Computed values

With DFT (PBEsol), we obtain for Tl5AgO2Te [P4/mmm, tetragonal] an E_form of -0.24 eV per atom.
Calculations on RhAg2Cu2Al5 [Cm, monoclinic] with r2SCAN meta-GGA yield an E_form of -0.30 eV per atom.
With DFT (PBEsol), we obtain for Ti5Mn3 [P4/mmm, tetragonal] (in the Zr5Mn3 lattice) (remark: doubtful) a reflectance R at λ = 589 nm of 61.30 %, a refractive index n (λ = 589 nm) of 4.249, an optical extinction coefficient at a wavelength of 589 nm of 4.046, a refractive index n (λ = 193 nm) of 0.860 and an optical extinction coefficient at a wavelength of 193 nm of 1.956.
Calculations on NbMoPt6 [P4/mmm, tetragonal] (under biaxial strain of -0.5% in the (001) plane) with PET-OMat-S (machine-learned potential) yield an energy difference ΔE with respect to the unstrained lattice of 0.784 meV/atom and a half-trace of the in-plane stress tensor (compression negative) of -1.604 GPa.
With PET-OMat-S (machine-learned potential), we obtain for Fe5Ge [P-3m1, trigonal] a compression modulus of 139 GPa.
Calculations on ScMnGe [I4/mmm, tetragonal] with PBEsol+SOC yield a net magnetization of 0.94 μB/atom.
With MS0, we obtain for Sc8AsP3Te4 [R-3m, rhombohedral] a DOS within ~0.4 eV of E_F of 0.405 states/eV per atom.
Calculations on Sr2CdAl7 [P-4m2] with MACE-MPA-0 (machine-learned potential) yield a volume per atom of 22.6 Å^3/atom.
Calculations on Fe2Mo [P6_3/mmc, hexagonal] (under biaxial strain of +1.5% in the (11-20) plane, other dimensions fixed) with DFT (PBEsol) (remark: doubtful) yield a DOS within ~0.4 eV of E_F of 1.224 states/eV per atom, a spin polarisation near the Fermi level of 9.63 %, a highest spin moment of any atom of 1.136 Bohr magnetons, an energy difference ΔE with respect to the unstrained lattice of 9.420 meV/atom and a half-trace of the in-plane stress tensor (compression negative) of 8.651 GPa.
With HSE06+D3(BJ), we obtain for C5H12N2S [P2_1/c, monoclinic] (under an applied pressure of 1 GPa) a theoretical energy gap of 5.10 eV.
As measured, CoSi2 (Fm-3m) has a volume of 12.87 Å³/atom (diffraction). With r2SCAN meta-GGA, we obtain for CoSi2 [C2/m, monoclinic] a volume per atom of 12.4 Å^3/atom.
With r²SCAN+D3(BJ)-ATM, we obtain for BaSr2Sc2O6 [I4/mmm, tetragonal] a CBM effective mass of 1.06 m₀.
Calculations on Sc4Au3Cu [P4/mmm, tetragonal] (under biaxial strain of -0.75% in the (001) plane) with DFT (PBEsol) (remark: doubtful) yield an energy difference ΔE with respect to the unstrained lattice of 1.126 meV/atom.
Calculations on Mg2VO3 [Immm, orthorhombic] with HSE06 hybrid DFT yield a highest spin moment of any atom of 2.583 Bohr magnetons.
Calculations on RbNiO6I [P312, trigonal] with r2SCAN meta-GGA yield a volume per atom of 15.3 Å^3/atom.
Calculations on Co2NiSi2 [P3m1] with DFT (PBEsol) yield a volume per atom of 12.3 Å^3/atom.
Calculations on Fe14AlSn [Cmmm, orthorhombic] with CHGNet 0.3.0 (machine-learned potential) yield a volume per atom of 12.2 Å^3/atom.
With r2SCAN meta-GGA, we obtain for ordered Sn0.2Ge0.4Si0.4 [Imm2, orthorhombic] an a-axis lattice constant of 4.061 angstrom, a unit cell dimension b of 4.064 angstrom, a lattice parameter c of 28.91 angstrom, a crystal density of 4.456 g cm⁻³ and an average nearest-neighbour interatomic distance of 2.462 angstrom.
With HSE06 hybrid DFT, we obtain for Al4SnSiS2 [I-4] a theoretical lowest direct bandgap of 1.862 eV and a m_h* (harmonic average over directions) of 0.406 m₀.
With HSE06 hybrid DFT, we obtain for Ca2TiO4 [P4_122, tetragonal] (+0.5% [001] uniaxial strain) a theoretical energy gap of 4.94 eV.
With MACE-MPA-0 (machine-learned potential), we obtain for Y2NiZn [P2_1/m, monoclinic] (-1.6% [001] uniaxial strain) an energy difference ΔE with respect to the unstrained lattice of 0.484 meV/atom and a uniaxial tensile stress (negative in compression) of -0.445 GPa.
Calculations on MnAg8Cu2 [C2/m, monoclinic] with DFT (PBEsol) yield a DOS within ~0.4 eV of E_F of 0.322 states/eV per atom, a spin polarisation near the Fermi level of -14.36 % and a highest spin moment of any atom of 4.058 Bohr magnetons.
Calculations on Ti2Sb [Pnma, orthorhombic] with MS0 yield an E_form of -0.54 eV per atom.
With SCAN+rVV10, we obtain for Mg4HgPbSe4Te2 [Cm, monoclinic] (under biaxial strain of -3% in the (010) plane) a CBM effective mass of 0.24 m₀.